Computed values

When monoclinic WV$_{2}$O$_{6}$ (#5) (spins ferromagnetic) is calculated with PBEsol, the cell volume per atom is 20.0 Å³/atom. Experimentally, WV2O6 (P42/mnm) has a volume of 10.54 Å³/atom (diffraction).